First-principles data

Crystal, Symmetry, Case, Method, Remark, Computed band gap [eV], expt.
PdCoO2 delafossite(10-10) surface, -, slab thickness = 4.1 Å, DFT (PBE), -, 0.0, "bulk PdCoO2 (R-3m): band gap 0 eV (a metal, no gap)"
Nb2VCN2, Amm2, -, AM05, -, 0.0, -
Hf3Nb5C2N6, "Amm2, #38", -, DFT (r2SCAN), -, 0.0, -
cubic BAs(110) surface, -, slab thickness = 20.4 Å, HSE06@PBE, -, 1.1, "BAs (cubic, F-43m): band gap 2.1 eV (single crystal, (110) face, approximate, interior of cleaved surface, p-type, possible tip-induced band bending, scanning tunnelling spectroscopy)"
In5GaSe6, Cm, "sheet, 2 layers", HSE06@PBE, -, 1.7, -
KInS2(11-20) surface, "R-3m, #166", slab thickness = 3.9 Å, HSE06@PBE, -, 3.6, -
SnSi5, "P3m1, #156", -, HSEsol, -, 0.5, -
Fe2ZrSi2(100) surface, "I4/mmm, #139", slab thickness = 5.7 Å, DFT-LDA, doubtful, 0.0, -
BaNCSCl(010) surface, "P21/m, #11", slab thickness = 7.0 Å, HSE06@PBE, -, 4.9, -
InGaSSe, R3m, -, r2SCAN+D3(BJ), -, 1.2, -
Zn4S3O, "P-43m, #215", -, DFT (PBE), -, 1.1, -
Ga2Al3As5, Cm, "(11-20) surface, 8.0 Å film", hybrid DFT (HSE06), -, 1.8, -